Calculated properties

compound  space group  case  expt.  method  remark  result
HfWFe4  P63mc, hexagonal  -  -  GGA-PBEsol  doubtful  cell length a 4.705 Å; unit cell dimension c 7.785 Å; density 13.03 g/cm^3; ⟨d_NN⟩ 2.460 Å; W–neighbour distance averaged over the 16 closest atoms 2.800 Å
orthorhombic GeS  -  +1.2% biaxial strain in the (100) plane  GeS (Pnma): a = 10.44, b = 3.65, c = 4.3 Å (diffraction, on the paper's own axes)  rev-vdW-DF2  -  cell length a 10.55 Å; lattice constant b 3.732 Å; unit cell dimension c 4.331 Å
tetragonal Mn2Sb  -  -  a = 4.08, c = 6.55 Å (C38)  r2SCAN meta-GGA  not the ground state  cell length a 4.038 Å; unit cell dimension c 6.792 Å
Zn2SSe  P-4m2, tetragonal  substitutional Bi on the Se site (Bi_Se), 1-in-8 doping, with -0.8% equibiaxial strain parallel to (001)  -  GGA-PBEsol  -  cell length a 3.857 Å; unit cell dimension c 5.655 Å; mean dopant-site bond length (CN = 4) 2.599 Å; relative variation of the volume per atom 1.886 %
Al2O3  R3m  N substituting for O (site 2 of 3), 1 in 21  -  GGA-PBEsol  -  cell length a 3.021 Å; unit cell dimension c 17.36 Å; mean dopant-site bond length (CN = 4) 2.032 Å; relative variation of the volume per atom 0.827 %
Al2MnCu  P4/mmm, tetragonal  -  -  GGA-PBEsol  -  cell length a 2.800 Å; unit cell dimension c 6.496 Å
GaBP2  P-4m2, tetragonal  substitutional Si on the Ga site (Si_Ga), 10% Si substitution  -  r2SCAN meta-GGA  -  cell length a 3.479 Å; unit cell dimension c 5.130 Å; mean dopant-site bond length (CN = 4) 2.237 Å; relative variation of the volume per atom -0.776 %
CdI2-type PdTe2  -  substitutional Br on the Te site (Br_Te), 1-in-18 doping, with +0.8% equibiaxial strain parallel to (0001)  -  GGA-PBEsol  -  cell length a 4.072 Å; unit cell dimension c 5.019 Å; relative variation of the volume per atom 0.271 %
full-Heusler Ru2TiSn  -  -  -  r2SCAN meta-GGA  -  cell length a 6.260 Å; density 9.985 g/cm^3; ⟨d_NN⟩ 2.711 Å; minimum distance between any two atoms 2.711 Å
GaB4P5  Cm, monoclinic  substitutional Be on the B site (Be_B) (site 2 of 4), sublattice concentration 1/12  -  GGA-PBEsol  -  cell length a 11.08 Å; lattice constant b 3.277 Å; unit cell dimension c 8.241 Å; mean dopant-site bond length (CN = 4) 2.074 Å; relative variation of the volume per atom 1.148 %
WMoSe2Te2  P3m1, trigonal  substitutional Bi on the Se site (Bi_Se) (site 1 of 4), sublattice concentration 1/16  -  r2SCAN+rVV10  -  cell length a 3.427 Å; unit cell dimension c 27.45 Å; mean dopant-site bond length (CN = 3) 2.852 Å; relative variation of the volume per atom 0.977 %
Mg5CdO6  C2/m, monoclinic  -  -  GGA-PBE  -  cell length a 16.03 Å; lattice constant b 3.068 Å; unit cell dimension c 5.341 Å; density 4.423 g/cm^3; ⟨d_NN⟩ 2.129 Å; Cd–neighbour distance averaged over the 6 closest atoms 2.301 Å
Sb2Se2Te  R-3m, rhombohedral  -  a = 4.115 Å (tetradymite type)  PBE+D3(BJ)  -  cell length a 4.103 Å; unit cell dimension c 28.53 Å; density 6.336 g/cm^3; ⟨d_NN⟩ 2.876 Å; average interlayer spacing 9.511 Å
Pd2GeSi  Pmma, orthorhombic  -  -  GGA-PBE  -  cell length a 4.899 Å; lattice constant b 4.900 Å; unit cell dimension c 5.114 Å; density 8.484 g/cm^3; ⟨d_NN⟩ 2.550 Å; minimum distance between any two atoms 2.543 Å
MgZnO2  R-3m, rhombohedral  substitutional P on the O site (P_O) (next to 3 Mg and 3 Zn), sublattice concentration 1/16  -  GGA-PBE  -  cell length a 3.081 Å; unit cell dimension c 30.56 Å; mean dopant-site bond length (CN = 6) 2.349 Å; relative variation of the volume per atom 5.789 %
AlCu  P63/mmc, hexagonal  substitutional Au on the Cu site (Au_Cu), 5.56% Au substitution  -  r2SCAN meta-GGA  -  cell length a 2.754 Å; unit cell dimension c 8.167 Å; mean dopant-site bond length (CN = 12) 2.724 Å; relative variation of the volume per atom 1.579 %